Rh8PbK7Rb16Cl48 (Cm) by r2SCAN → formation energy -1.69 eV/atom
InCdAgSe3 (C2221) by a fit to the RPA's screening (on r2SCAN's bands) → inverse range of the screening 1.17 Å⁻¹
Pd5Fe (Cmmm) by r2SCAN → density 11.16 g/cm³, energy above competing phases -4 meV/atom, cohesive energy 4.33 eV/atom, states at Fermi level 0.69 per eV per atom
WSr2O5 (Pnma) by HSE06 → calculated band gap 4.37 eV [experiment: WSr2O5 (Pna21): band gap = 4.0 eV (powder, UV-vis diffuse reflectance)]
IrNb3(210) (Pm-3n) by r2SCAN+rVV10 → surface energy 3.13 J/m2
Sc3As2Se (Immm) by r2SCAN+rVV10 → volume 20.2 Å³/atom
Pd5Fe2 (C2/c) by r2SCAN → volume 14.4 Å³/atom
Zn2Mg6Sr (P4/mmm) by r2SCAN+rVV10 → elongation of the equilibrium shape 1.01, flatness of the equilibrium shape 1, mean surface energy of the equilibrium shape 0.824 J/m², formation energy of a 5 nm particle 0.052 eV per atom, sphericity of the equilibrium shape 0.93
CaGd4O7 (P-1), (011) surface by r2SCAN → surface energy 1.05 J/m2
Al5Sr(11-22) (P6/mmm) by r2SCAN+rVV10 → surface energy 0.99 J/m2
ordered Hg0.25Zn0.75O (Pmn21) by HSE06 → magnetic moment 0.00 μB/atom
MgPTe3 (C2/m) by r2SCAN+rVV10 → exfoliation energy 16.2 meV/Å², exfoliation energy without the dispersion term 3.35 meV/Å²
Ta2Ge(103) (I4/mmm) by r2SCAN → work function 4.32 eV
WNi (P21/m), (010) surface, no spin by r2SCAN → surface energy 3.03 J/m2
MnNi2Te3 (Pmmn) by r2SCAN+rVV10 → formation energy -0.23 eV/atom
ThY3As4(201) (Cmmm) by r2SCAN+rVV10 → work function 3.38 eV
sinoite (Si2ON2) by r2SCANh → volume 11.8 Å³/atom [experiment: volume = 11.82 Å³/atom (diffraction)]
Te7O6F30 (R-3) by r2SCAN+rVV10 → density 4.57 g/cm³, energy above competing phases 2 meV/atom, cohesive energy 3.42 eV/atom
Ag2HgGeTe3S (Cm) by a search for surface states (r2SCAN) (remark: a narrow gap among heavy atoms, without spin-orbit coupling) → calculated reach of empty surface states into the gap 0.00 eV, calculated reach of filled surface states into the gap 0.00 eV, calculated part of the gap that surface states fill 0.00 eV
alpha-AgSbS2 (C2/c) by r2SCAN → formation energy -0.26 eV/atom [experiment: AgSbS2 (phase not stated): formation enthalpy = -103 kJ/mol (298 K, EMF)]
MnPb15S48 (P1) by r2SCAN+rVV10 → shear modulus 11 GPa, Young's modulus 27 GPa
pseudobrookite Ti2MgO5 by r2SCAN → density 3.66 g/cm³, cohesive energy 6.44 eV/atom [experiment: density = 3.66 g/cm³ (theoretical full density)]
TaSe (R-3m) by r2SCAN+rVV10 → exfoliation energy 24.2 meV/Å², exfoliation energy without the dispersion term 4.07 meV/Å²
Lu2CdS4 (Fd-3m) by HSE06 → calculated band gap 2.13 eV [experiment: band gap = 2.5 eV (powder, 300 K, optical)]
Bi3Rh2 (P63/mmc) by r2SCAN → shear modulus 22 GPa, Young's modulus 61 GPa
W15YC16 (Fmm2) by r2SCAN → formation energy -0.06 eV/atom
AlW3(310) (Pm-3n) by r2SCAN → work function 4.53 eV
PdCu4 (P42/m), (122) surface by the study of adsorption in HSE06 (starting from r2SCAN's structures) → adsorption energy of H by HSE06 -0.41 eV, adsorption energy of CO by HSE06 -1.227 eV, adsorption energy of H less that of CO by HSE06 0.82 eV
FeMg14CaO16 (Pmmm) by r2SCAN+U+rVV10 → calculated band gap 3.02 eV
Fe2Si(0001) (P-3m1) by RPBE → adsorption energy of COOH by RPBE -0.77 eV, adsorption energy of HCOO by RPBE -1.91 eV, adsorption energy of COOH less that of HCOO by RPBE 1.141 eV
RuGdO4 (C2/c) by r2SCAN+rVV10 → largest atomic moment 6.84 μB, magnetisation 0.00 T, lead of parallel spins over the best other order -26 meV per magnetic atom
Hf3ScN (Pmn21), La at infinite dilution by r2SCAN → heat of solution of La 1.41 eV, heat of solution of La at saturation 1.41 eV, change of volume by one atom of La 8.8 Å³